Calculated properties

## MgCd3SeTe3 (P3m1), +1.5% uniaxial strain along [11-20]
DFT-HSE06 results
remark: without LO-TO splitting
top zone-centre optical mode: 262 cm⁻¹

## Cr2TaW (Fm-3m, cubic)
DFT-PBEsol results
ΔEf: 0.0 eV atom⁻¹

## MgSe3Zn2 (Cmc21, orthorhombic)
DSH results
theoretical E_gap: 3.5 eV

## Al2In3N3Sb2 (R3m, rhombohedral)
DFT-PBEsol results
remark: without LO-TO splitting
top zone-centre optical mode: 764 cm⁻¹

## KICl2 (potassium dichloroiodate) (R-3m, rhombohedral), on the lattice of RbICl2
HSE03 results
remark: without LO-TO splitting
top zone-centre optical mode: 266 cm⁻¹

## Rb4SSe (R-3m, rhombohedral)
DFT-r2SCAN results
remark: doubtful
mh* (harmonic average over directions): 2.948 m_e

## MoFe2ScN (P4/mmm)
PBEsol+DMFT results
maximum long-time d-shell magnetic moment in the paramagnetic phase: 1.367 μ_B
maximum equal-time d-shell moment: 2.146 μ_B
quasiparticle mass enhancement factor m*/mb: 2.628

## Al2CuPt3 (P3m1, trigonal), +2.4% biaxial strain in the (0001) plane
r2SCAN+D3(BJ)-ATM results
average volume per atom: 15 A^3/atom

## Mg2P4PbSi (I-4, tetragonal)
DFT-r2SCAN results
average volume per atom: 24 A^3/atom

## 2H-YCuO2 (P63/mmc), -0.5% biaxial strain in the (0001) plane
DFT-r2SCAN results
lattice parameter a: 3.515 Å
length of lattice vector c: 11.37 Å
mass per unit volume: 5.036 g cm⁻³
mean nearest-neighbour (NN) spacing: 1.926 Å
min. O–1NN distance: 1.809 Å
longest O bond length in the first coordination shell: 1.809 Å
experiment: unstrained YCuO2 (P63/mmc): a = 3.522, c = 11.42 Å (powder)

## CdIn3Mg2Sc6 (C2/m, monoclinic), -1.2% biaxial strain in the (100) plane
PET-MAD-S 1.6 (machine-learned potential) results
lowest zone-center optical phonon frequency (negative if imaginary): 55.18 cm⁻¹

## Ca2N2PdPt (Pmmm, orthorhombic)
DFT-r2SCAN results
mass per unit volume: 6.772 g cm⁻³
mean nearest-neighbour (NN) spacing: 2.112 Å
lattice parameter a: 3.750 Å
cell parameter along the b axis: 3.854 Å
length of lattice vector c: 6.951 Å
average distance from the Pd site to its 2 nearest neighbors: 1.927 Å

## Hg3LiPd2Y6 (I4mm, tetragonal)
DFT-r2SCAN results
average volume per atom: 24 A^3/atom

## In5Al3As8 (R3m)
optB88-vdW results
remark: doubtful: the gap is so narrow that the bands may be crossed or inverted
theoretical E_gap: 0.1 eV

## Ta2TiMo3 (P4/mmm)
r2SCAN-L results
ΔEf: -0.1 eV atom⁻¹

## CaO4Os (I41/a, tetragonal)
MS-PBEl results
theoretical Eg^dir: 0.525 eV